A nanosheet of HfZrSe4 (uniaxially strained by -1.5% along a shortest lattice vector) was studied in hybrid DFT (HSE06), where its theoretical Eg equals 0.9 eV. Within r2SCAN0, Tl2SnCl6 (space group Fm-3m) is found to have a theoretical Eg of 4.7 eV. Within DFT (r2SCAN), YSc2AlN4 (space group I-4m2) is found to have an a-axis length of 4.575 Å, a c of 8.942 Å, a ρ_calc of 4.646 g/cm³ and a mean nearest-neighbour (NN) spacing of 2.178 Å. Within rev-vdW-DF2, Al2B4N3As3 (space group Amm2) (keeping the Al2B4N3P3 lattice) is found to have a mh* (harmonic average over directions) of 0.493 mₑ. Within DFT (PBEsol), Au3Pd2Cu2Al2 (space group P3m1) (+1.5% strain applied along the [0001] axis) is found to have an a-axis length of 4.309 Å, a c of 8.349 Å, a ρ_calc of 12.18 g/cm³, a mean nearest-neighbour (NN) spacing of 2.587 Å, a shortest Au–neighbor distance in the first coordination shell of 2.561 Å and a strain averaged over the two transverse directions of -0.452 %. CsTlTiH6 (space group P3m1) was studied in DFT (PBEsol) (remark: without LO-TO splitting), where its maximum zone-center phonon frequency (no LO-TO splitting) equals 1574 1/cm. Within rSCAN, TaZr3C4 (space group P-6m2) (remark: doubtful) is found to have a mean density of states in a window of roughly ±0.2 eV centred on EF of 0.230 states/eV per atom. Within DFT (r2SCAN), VTiSi (space group F-43m) (remark: doubtful; without LO-TO splitting) is found to have a maximum zone-center phonon frequency (no LO-TO splitting) of 316 1/cm. When Nb (Im-3m) is measured, the volume is 18.56 Å³/atom (diffraction). Within DFT (PBEsol), hcp niobium is found to have an atomic volume of 18 Å^3/atom. Within MACE-MPA-0 (machine-learned potential), AgCu4 (space group C2/m) (biaxially strained by +2% in the (100) plane) is found to have an atomic volume of 13 Å^3/atom. Within DFT (r2SCAN), RhPb (space group P63/mmc) is found to have a D(EF) of 0.338 states/eV per atom and an average band velocity magnitude at EF of 8.056 10⁵ m/s. Within PET-OMat-S (machine-learned potential), BaSnN2C2S2Cl2 (space group Pm) is found to have an atomic volume of 24 Å^3/atom. B3Al2P5 (space group C2) was studied in DFT (PBE) (remark: without LO-TO splitting), where its maximum zone-center phonon frequency (no LO-TO splitting) equals 693 1/cm. Within PET-OMat-S (machine-learned potential), Ba2MnHgS4 (space group P4/mmm) ([100]–[001] shear strain: +1.5%) is found to have a total energy per atom referenced to zero strain of -0.044 meV per atom and a shearing stress of -0.017 GPa. Within SevenNet-0 (machine-learned potential), CdHg5S6 (space group P1) is found to have a lowest Γ-point phonon frequency excluding acoustic modes (imaginary reported as negative) of 21.66 1/cm. In the lab, unstrained LaCuSTe (P21/c) shows a volume of 23.46 Å³/atom (153 K, diffraction). LaCuSTe (space group P21/c) (biaxially strained by +0.75% in the (010) plane) was studied in PBE+D3, where its atomic volume equals 24 Å^3/atom. As measured, BaH2 (Pnma) has a formation enthalpy of -40.9 kcal/mol (298 K). Ni2In-type barium hydride was studied in MACE-MPA-0+D3(BJ) (machine-learned potential), where its heat of formation equals -0.6 eV/atom. Ba2SrTi3O9 (space group P4mm) was studied in SevenNet-0 (machine-learned potential) (remark: without LO-TO splitting), where its maximum zone-center phonon frequency (no LO-TO splitting) equals 810 1/cm. half-Heusler HfCoBi was studied in DFT (PBEsol), where its heat of formation equals -0.4 eV/atom. In2Te5 (diindium pentatelluride) (space group I4/m) was studied in PW91, where its average electron effective mass equals 0.32 mₑ. Ga4Al2N5P (space group P3m1) was studied in MACE-MPA-0 (machine-learned potential), where its atomic volume equals 13 Å^3/atom. LuSi2TaO8 (space group I-4) was studied in HSE06@PBE, where its theoretical Eg equals 5.4 eV. Pd4GeSi (space group C2/m) was studied in DFT (PBEsol), where its heat of formation equals -0.6 eV/atom. CaFe2HfO6 (space group R32) was studied in revTPSS (remark: doubtful: it includes the strain energy of another functional's geometry), where its heat of formation equals -2.1 eV/atom. Within rev-vdW-DF2, GeHfCSn (space group R3m) is found to have an atomic volume of 21 Å^3/atom. Ga2Ge4O11 (space group P-1) was studied in r2SCAN+rVV10 (remark: doubtful: it includes the strain energy of another functional's geometry), where its heat of formation equals -1.8 eV/atom. Within PET-OMat-S+D3(BJ) (machine-learned potential), 2H-tin disulfide ([1-100]–[0001] shear strain: +1.8%) is found to have a total energy per atom referenced to zero strain of 0.185 meV per atom and a shearing stress of 0.110 GPa. HfMoN2 (space group P-3m1) was studied in DFT (PBE), where its a-axis length equals 2.961 Å, its c equals 5.798 Å, its ρ_calc equals 11.41 g/cm³, its mean nearest-neighbour (NN) spacing equals 2.231 Å, its shortest Hf–neighbor distance in the first coordination shell equals 2.263 Å and its maximum first-shell Hf–neighbour separation r_max equals 2.263 Å. Ba2TiSnO6 (space group Amm2) was studied in DFT (PBEsol), where its static dielectric constant equals 27. Sc3Ga2AlN6 (space group P3m1) was studied in PET-MAD-S 1.6 (machine-learned potential), where its polycrystalline shear modulus in the Voigt-Reuss-Hill approximation equals 64.64 GPa, its Hill Young's modulus EH equals 171.1 GPa, its C11 equals 261.0 GPa, its C12 equals 111.8 GPa, its C13 equals 119.9 GPa and its C33 equals 231.5 GPa. Within DFT (PBE), IrIn6Si2O8 (space group Fm-3m) is found to have an atomic volume of 15 Å^3/atom. In the lab, HfSiO4 (amorphous) shows a band gap of 6.0 eV. Within DFT (PBEsol), HfSiO4 (hafnium silicate) (space group R-3m) is found to have a theoretical Eg of 5.0 eV.